Simulation summary

Crystal, Functional, Computed Eg^dir [eV], lab value
cubic inverse perovskite Ca3SiO, DFT-HSE06, 0.46, "Ca3SiO (Pnma): band gap = 0.87 eV (powder, diffuse reflectance)"